When CrPtF6 in No. 2 (alternating spin-up and spin-down (001) planes) is calculated with HISS, the largest single-site spin moment (m_max) is 2.562 Bohr magnetons.
We ran rev-vdW-DF2 on InMnI3 in No. 12 and found that its largest single-site spin moment (m_max) is 4.248 Bohr magnetons.
We ran PBEsol+U+SOC on Ca2NiN2 in No. 139 (sheared by +3.6% between the [001] and [110] axes) and found that its largest single-site spin moment (m_max) is 1.242 Bohr magnetons and its largest absolute orbital contribution to an atom's magnetic moment is 0.134 Bohr magnetons.
We ran LDA+U on FeCuSb2O6 in No. 146 and found that its largest single-site spin moment (m_max) is 4.051 Bohr magnetons.
We ran DFT (PBEsol) on Fe3CoNi4 in No. 12 and found that its largest single-site spin moment (m_max) is 2.610 Bohr magnetons.
When Cu2FeAlO4 in P-3m1 (+2% biaxial strain in the (10-10) plane) is calculated with hybrid DFT (HSE06), the largest single-site spin moment (m_max) is 1.030 Bohr magnetons.
Measurements on CaCoOS (P63mc) find an ordered moment of 2.72 μB (for Co, 8 K, neutron powder diffraction). When CaCoOS in Cmc21 is calculated with mTASK, the largest single-site spin moment (m_max) is 2.536 Bohr magnetons.
As measured, UOS (P4/nmm) has an ordered moment of 1.9 μB (for U, 4.2 K, neutron diffraction at liquid-helium temperature). We ran PBEsol+SOC on uranium(IV) oxysulfide in No. 129 and found that its largest single-site spin moment (m_max) is 1.493 Bohr magnetons and its largest absolute orbital contribution to an atom's magnetic moment is 2.007 Bohr magnetons.
When VSn4 in No. 121 is calculated with DFT (PBEsol) (remark: doubtful), the largest single-site spin moment (m_max) is 1.260 Bohr magnetons.
We ran DFT (LDA) on Pb3HfTiMnO9 in No. 156 and found that its largest single-site spin moment (m_max) is 2.570 Bohr magnetons.
When LiLa2FeO6 in No. 148 is calculated with r2SCAN+rVV10 (remark: not the ground state), the largest single-site spin moment (m_max) is 2.448 Bohr magnetons.
We ran hybrid DFT (HSE06) on UZr2O6 in C2/m and found that its largest single-site spin moment (m_max) is 1.987 Bohr magnetons.
When MgMn2SSe2 in No. 44 is calculated with DFT (LDA) (remark: not the ground state), the largest single-site spin moment (m_max) is 4.213 Bohr magnetons.
When 1T-vanadium(IV) selenide (under an applied pressure of 0.5 GPa) is calculated with HISS, the largest single-site spin moment (m_max) is 1.763 Bohr magnetons.
We ran DFT (PBEsol) on Ba6Ni5O15 in No. 155 (+1% isotropic strain within the (10-10) plane) and found that its largest single-site spin moment (m_max) is 1.479 Bohr magnetons, its ΔE vs. the undeformed cell is 1.581 meV/atom and its mean in-plane stress σ∥ (positive = tensile) is 2.067 GPa.
When Ta3Ni in No. 223 (using the Ta3Pd cell parameters) is calculated with DFT (r2SCAN), the largest single-site spin moment (m_max) is 0.000 Bohr magnetons, the ν (Hill average) is 0.273, the polycrystalline longitudinal sound velocity is 4.446 km/s, the transverse acoustic velocity vT in polycrystalline form is 2.484 km/s and the ΘD (elastic) is 318.8 K.
When gadolinium copper oxide in No. 139 (under an applied pressure of 4 GPa) is calculated with hybrid DFT (HSE06), the largest single-site spin moment (m_max) is 6.840 Bohr magnetons.
Measurements on unstrained SrMnSb2 (orthorhombic Pnma) find an ordered moment of 4 μB (single crystal, for Mn, 80 K, single-crystal neutron diffraction). We ran SCAN+rVV10 on SrMnSb2 in No. 129 (-0.75% isotropic strain within the (001) plane) and found that its largest single-site spin moment (m_max) is 4.070 Bohr magnetons, its ΔE vs. the undeformed cell is 1.182 meV/atom and its mean in-plane stress σ∥ (positive = tensile) is -0.956 GPa.
We ran DFT (r2SCAN) on HfMnIrGe in No. 216 (using the TiMnIrGe cell parameters) and found that its largest single-site spin moment (m_max) is 0.000 Bohr magnetons, its ν (Hill average) is 0.325, its polycrystalline longitudinal sound velocity is 5.709 km/s, its transverse acoustic velocity vT in polycrystalline form is 2.906 km/s and its ΘD (elastic) is 409.3 K.
When Cs2CrClBr5 in I4mm (+2.4% biaxial strain in the (001) plane) is calculated with hybrid DFT (HSE06), the largest single-site spin moment (m_max) is 3.035 Bohr magnetons.
We ran DFT (r2SCAN) on Cd3Dy in I4/mmm (-2.4% uniaxial strain along [110]) (remark: doubtful: the cells may differ in a second way, such as a distortion that only some of them made, so their differences needn't come from the stated change) and found that its largest single-site spin moment (m_max) is 4.599 Bohr magnetons.
In the lab, CaMnO3 (orthorhombic perovskite, Pnma) shows an ordered moment of 2.75 μB (for Mn). When calcium manganese oxide in No. 63 is calculated with B3LYP, the largest single-site spin moment (m_max) is 2.687 Bohr magnetons.
We ran mBEEF on Cs3RbRhO4 in No. 8 and found that its largest single-site spin moment (m_max) is 1.622 Bohr magnetons.
We ran hybrid DFT (HSE06) on VPd5Te in No. 123 and found that its largest single-site spin moment (m_max) is 1.991 Bohr magnetons.
When Pb2VMo2Se10 in No. 164 (using the Sn2VMo2Se10 cell parameters) is calculated with hybrid DFT (HSE06) (remark: doubtful: the cells may be in different spin or electronic states, so their differences needn't come from the stated change), the largest single-site spin moment (m_max) is 1.481 Bohr magnetons.
When SrAg2IrF8 in No. 10 (using the BaAg2IrF8 cell parameters) is calculated with hybrid DFT (HSE06), the largest single-site spin moment (m_max) is 0.805 Bohr magnetons.
We ran hybrid DFT (HSE06) on Tl2RhF6 in No. 225 (-1% axial strain in the [110] direction) and found that its largest single-site spin moment (m_max) is 0.764 Bohr magnetons.
When WNi4Al in No. 216 (using the WMn4Al cell parameters) is calculated with HSE03 (remark: doubtful), the largest single-site spin moment (m_max) is 1.870 Bohr magnetons.
Measurements on MnSe2 (pyrite, Pa-3) find an ordered moment of 5 μB (for Mn). We ran hybrid DFT (HSE06) on manganese diselenide in No. 164 (120° spiral spin structure) and found that its largest single-site spin moment (m_max) is 3.538 Bohr magnetons.
When MgV2O5 in No. 63 is calculated with DFT (PBEsol), the largest single-site spin moment (m_max) is 0.984 Bohr magnetons.
We ran SCAN+rVV10 on IrF4 in Fdd2 (at 2.5 GPa) and found that its largest single-site spin moment (m_max) is 0.696 Bohr magnetons.
When BaV3O8 in No. 11 is calculated with BEEF-vdW, the largest single-site spin moment (m_max) is 0.790 Bohr magnetons.